Simulation summary

- VMoSSe3 in P3m1, at a (0001) biaxial strain of -1%: r2SCAN DOS near EF (about ±0.4 eV) 0.228 states/eV per atom, spin polarization near EF -30.93 %, largest local spin magnetic moment μ_spin 1.002 μB
- MoN (molybdenum nitride) in P31c: r2SCAN DOS near EF (about ±0.4 eV) 0.363 states/eV per atom
- CoCuSi2 (cobalt copper silicide) in Pmc2_1, cobalt-site palladium, sublattice concentration 1/8: vdW-DF2 DOS near EF (about ±0.4 eV) 0.312 states/eV per atom
- B8C4Te3Se, sheet: PBEsol (remark: doubtful) DOS near EF (about ±0.4 eV) 0.219 states/eV per atom
- Ni-Ag-Al compound Ni3Ag3Al2 in Pmm2: r2SCAN DOS near EF (about ±0.4 eV) 0.535 states/eV per atom
- hexagonal Ag2O in P-3m1, Cd substituting for Ag, 1 in 18: PBEsol DOS near EF (about ±0.4 eV) 0.516 states/eV per atom
- CoNiSi4 (cobalt nickel silicide) in R-3m: PBEsol DOS near EF (about ±0.4 eV) 0.190 states/eV per atom
- Co in Fm-3m: r2SCAN DOS near EF (about ±0.4 eV) 0.741 states/eV per atom, spin polarization near EF -66.15 %, largest local spin magnetic moment μ_spin 1.875 μB; vs measured: Co (cubic close-packed (fcc), nanocrystalline, Fm-3m): ordered moment = 1.8 μB (film, 21.6 nm, for Co, 300 K, SQUID magnetometry)
- TaMo3Se8 in P-6m2: PBE+D3(BJ) DOS near EF (about ±0.4 eV) 0.203 states/eV per atom
- GeSi3C3Sn in P3m1, neutral silicon vacancy (site 1 of 3), supercell of 32 atoms: GFN1-xTB (tight binding) DOS near EF (about ±0.4 eV) 0.234 states/eV per atom
- WNbS3Te in P3m1, neutral interstitial copper, supercell of 24 atoms: PBE+D3(BJ) (remark: doubtful) DOS near EF (about ±0.4 eV) 0.487 states/eV per atom
- ScCoTe (scandium cobalt telluride) in P-43m, neutral tellurium antisite on the scandium site (10-fold site), supercell of 24 atoms: PBEsol (remark: doubtful: the average over energy may be far from the value at the Fermi level itself, and can even change the other way) DOS near EF (about ±0.4 eV) 0.373 states/eV per atom
- sudburyite (PdSb) in P63/mmc, Pb substituting for Sb, 1 in 16: PBE DOS near EF (about ±0.4 eV) 0.434 states/eV per atom
- Na2ZnTaO4 (sodium zinc tantalum oxide) in P-6m2: r2SCAN (remark: doubtful) DOS near EF (about ±0.4 eV) 0.113 states/eV per atom
- Si4C3Ge in Amm2, neutral germanium antisite on the silicon site (next to 2 C), supercell of 32 atoms: r2SCAN DOS near EF (about ±0.4 eV) 0.095 states/eV per atom
- Au-In-Sn compound Au2In3Sn in R3m, neutral indium vacancy (site 3 of 3), supercell of 24 atoms: RPBE (remark: doubtful) DOS near EF (about ±0.4 eV) 0.347 states/eV per atom
- SiC in Pmm2, at a (010) biaxial strain of +2.4%: PBE DOS near EF (about ±0.4 eV) 0.143 states/eV per atom
- ZrTiNO in R3m: r2SCAN DOS near EF (about ±0.4 eV) 0.397 states/eV per atom
- Zr3TiN4 (zirconium titanium nitride) in Pmmm: LDA DOS near EF (about ±0.4 eV) 0.361 states/eV per atom
- 4H hexagonal Ag, substitutional cadmium (site 2 of 2), sublattice concentration 1/36: PBE DOS near EF (about ±0.4 eV) 0.270 states/eV per atom
- Si2GeC in P-4m2: PBE DOS near EF (about ±0.4 eV) 0.191 states/eV per atom
- BC2As in Pmm2, neutral carbon antisite on the boron site, +1% biaxial strain in the (100) plane, 32-atom supercell: PBE DOS near EF (about ±0.4 eV) 0.082 states/eV per atom
- antifluorite Be2B, neutral boron vacancy, supercell of 48 atoms: PBE DOS near EF (about ±0.4 eV) 0.244 states/eV per atom
- Pd4GeSi in P-6, germanium-site gallium (site 3 of 3), sublattice concentration 1/6: PBE DOS near EF (about ±0.4 eV) 0.261 states/eV per atom